Computed values

Within GGA-PBEsol, La2GaSi (space group Pmc21) is found to have an E_f of -0.69 eV atom⁻¹.
Within LDA, SrRhGa3 (space group I4mm) is found to have an average DOS within approximately ±0.2 eV of the Fermi level of 0.510 states/eV per atom.
ordered In0.2Ga0.6Al0.2N (space group R3m, No. 160) was studied in HISS, where its mean atomic volume equals 11.7 Å³ per atom.
BiCuO4 (space group Cmmm, No. 65) was studied in PET-OMat-S (machine-learned potential) (remark: without LO-TO splitting), where its ω_max(Γ) equals 541 1/cm.
Within GW (G₀W₀@HSE06), B2AsSb (space group R3m, No. 160) (-1.5% uniaxial strain along [1-100]) is found to have a calculated band gap of 1.13 eV.
TlCdInBr6 (space group P312, No. 149) was studied in LDA (remark: doubtful: it relaxed to a cell whose proportions differ from the given one's by over 8%), where its me* equals 0.71 m0.
K2OsO2BrCl3 (space group Fmm2) was studied in r2SCAN+D3(BJ)-ATM, where its calculated band gap equals 2.04 eV.
Within PET-MAD-S 1.6 (machine-learned potential), Ag2ZnSiO4 (space group Pc, No. 7) (+1% uniaxial strain along [001], other dimensions held) is found to have a strain-induced change in total energy of 0.538 meV/atom and a longitudinal stress in uniaxial tension (+) or compression (−) of 1.295 GPa.
Within HSE, CuNbO3 (space group C2/m) is found to have a mean atomic volume of 14.0 Å³ per atom. In experiments on CuNbO3 (C2/m), the volume is 13.54 Å³/atom (diffraction).
Within GFN1-xTB (tight binding), ordered BeSe0.5Te0.5 (space group I-42d, No. 122) (+1.5% biaxial strain in the (100) plane) is found to have a strain-induced change in total energy of 4.078 meV/atom and a direction-averaged in-plane stress σip (positive for tension) of 2.216 GPa.
ordered In0.25Al0.75P0.5Sb0.5 (space group Cm, No. 8) was studied in HSE, where its mean atomic volume equals 25.8 Å³ per atom.
Within PET-OMat-S (machine-learned potential), Cd3Hg2Se5 (space group R3m) (+1% biaxial strain in the (10-10) plane) is found to have a wavenumber of the lowest-lying optical phonon at the Brillouin zone centre (negative if imaginary) of 18.35 1/cm.